Calculated properties

HSE06+D3 run on HgN₃ in P2₁/c, no. 14, P = 2 GPa finished: a-axis length = 3.523 angstrom, cell length c = 6.177 angstrom, D_calc = 6.379 g/cm^3, average nearest-neighbor distance ⟨dNN⟩ = 1.416 angstrom, relative change in volume ΔV/V0 = -8.516 % [lab value: HgN3 (P21/c): a = 3.579 Å (diffraction, on the paper's own axes)]
PBEsol run on Co₂Ir in P-3m1, no. 164, (0001) in-plane biaxial strain of +1.6% finished: a-axis length = 2.639 angstrom, cell length c = 6.081 angstrom, D_calc = 14.04 g/cm^3, average nearest-neighbor distance ⟨dNN⟩ = 2.485 angstrom, shortest Ir–neighbor distance in the first coordination shell = 2.588 angstrom, first-shell Ir bond distance (max.) = 2.639 angstrom
PBEsol run on BiYNa₂O₄ in P2/m, no. 10 finished: a-axis length = 5.907 angstrom, b = 3.435 angstrom, cell length c = 5.993 angstrom, D_calc = 5.912 g/cm^3, average nearest-neighbor distance ⟨dNN⟩ = 2.358 angstrom, conventional unit cell angle β = 109.6 degrees
r²SCAN run on Cu2ZnGeSTe3 in Cm, +2.4% biaxial strain in the (001) plane finished: a-axis length = 8.427 angstrom, b = 8.503 angstrom, cell length c = 7.011 angstrom, D_calc = 5.583 g/cm^3, average nearest-neighbor distance ⟨dNN⟩ = 2.420 angstrom, shortest Cu–neighbor distance in the first coordination shell = 2.288 angstrom